Computed values

Li2BiSbO6 (P4/m) / DFT-PBE / ΔHf: -1.27 eV/atom
orthorhombic BaI2 (Pnma), +2.25% uniaxial strain along [100] / PBE0 / calculated bandgap: 5.11 eV
RuMo2Al (Fm-3m, #225) / DFT-PBE / average volume per atom: 15.2 A^3/atom
Al12As9SbP2 (Pm, #6) / HSEsol / calculated lowest direct bandgap: 1.898 eV
Cd2PI (P3m1, #156) / PBE+D3(BJ) / average volume per atom: 31.3 A^3/atom
ZrSn3S8 (C2/m, #12), +1% uniaxial strain along [010] / PBE0@PBE / calculated lowest direct bandgap: 2.113 eV
ScAl3O6 (Cm) / DFT-r2SCAN / calculated bandgap: 4.74 eV
B2 AlNi (Pm-3m) / PET-MAD-S 1.6 (machine-learned potential) / average volume per atom: 11.7 A^3/atom [experiment: volume = 11.96 Å³/atom (diffraction)]
CdZnS2 (P-4m2), -4.5% uniaxial strain along [100] / DFT-PBE / average volume per atom: 22.5 A^3/atom
Ir6PtNi (P-6m2) / MACE-MPA-0 (machine-learned potential) / average volume per atom: 14.3 A^3/atom
BaTiO3 (Amm2), at 3 GPa / DFT-PBE / lowest optical-branch frequency at the BZ center (negative for an imaginary mode): -80.14 cm-1 / average high-frequency dielectric constant: 5.824 / long-wavelength index of refraction (isotropic average): 2.413 [experiment: BaTiO3 (P4mm) at ambient pressure: electronic permittivity = 5.76 (approximate, square of visible refractive index 2.4); BaTiO3 (orthorhombic, Amm2) at ambient pressure: refractive index = 2.395 (at 589 nm, least principal value)]
Cs2NaSbCl6 (P4/mmm, #123), P4/mmm order with 33% unlike pairs / r2SCAN+rVV10 / calculated bandgap: 0.76 eV
TiPBr (P3m1, #156), -1% biaxial strain in the (0001) plane / MACE-MPA-0+D3(BJ) (machine-learned potential) / energy relative to the unstrained structure: 1.209 meV atom⁻¹ / mean biaxial stress (tension positive): -0.877 GPa
RbMnO2 (P1) / PBE+U / net magnetic moment μ: 0.00 μB per atom
Sc2AlBiO6 (R3, #146), -2% biaxial strain in the (0001) plane / DFT-PBEsol / strain perpendicular to the (0001) plane: 1.897 %
PtHgO2 (P2_1/c, #14), +1% uniaxial strain along [010] / DFT-PBEsol / distance from oxygen to the furthest atom in its first coordination sphere: 2.147 Å / mean ε_trans: -0.400 %
InTe, nanosheet / HSE03 / calculated lowest direct bandgap: 1.882 eV
Li2GaScO4 (C2/m, #12) / DFT-PBEsol / ΔHf: -2.51 eV/atom
Sn5C7Si4 (P3m1, #156) / PET-OMAD-S (machine-learned potential) (remark: without LO-TO splitting) / highest phonon wavenumber at q = 0 (without LO–TO splitting): 1515 cm-1
ordered NiGe0.5Si0.5 (P2_1/m, #11) / RPBE / average volume per atom: 13.4 A^3/atom
CdHg2Zn2Te5 (Imm2, #44), +2.25% uniaxial strain along [100] / Stillinger-Weber (force field) (remark: without LO-TO splitting) / highest phonon wavenumber at q = 0 (without LO–TO splitting): 265 cm-1
hexagonal close-packed Nb / DFT-PBEsol / average volume per atom: 18.0 A^3/atom [experiment: Nb (Im-3m): volume = 18.56 Å³/atom (diffraction)]
ordered GeSe0.5Te0.5, nanosheet, +1% biaxial strain in its plane / r2SCAN+rVV10 / ionization energy: 4.48 eV
Cu2PbSnS5 (P3m1, #156) / rev-vdW-DF2 / a: 3.712 Å / length of lattice vector c: 14.64 Å / calculated density: 5.827 g cm⁻³ / average nearest-neighbor distance ⟨dNN⟩: 2.535 Å / shortest Sn–neighbor distance in the first coordination shell: 2.586 Å / distance from tin to the furthest atom in its first coordination sphere: 2.766 Å